Simulation summary

Task: estimate the DFT-LDA result for SnMoS$_{4}$ (tin molybdenum sulfide) in P$\bar{6}$m2 (on the lattice of TiMoS4).
Answer: density of states within about 0.2 eV of the Fermi energy 0.201 states/eV per atom

Task: estimate the DFT (r2SCAN) result for AuNiCu$_{4}$Ga$_{4}$ intermetallic in P4mm (remark: doubtful: it includes the strain energy of another functional's geometry).
Answer: heat of formation 0.00 eV atom⁻¹

Task: estimate the DFT (PBE) result for Pb$_{2}$SSe in Pmm2.
Answer: calculated direct band gap 0.476 eV
In the lab, PbS0.5Se0.5 (alloy, Fm-3m) shows a band gap of 0.33 eV (300 K).

Q: What does MACE-MPA-0 (machine-learned potential) give for La$_{2}$BiFeO$_{6}$ (lanthanum bismuth iron oxide) in P$\bar{6}$m2 (remark: without LO-TO splitting)?
A: The top zone-centre optical mode is 665 cm-1.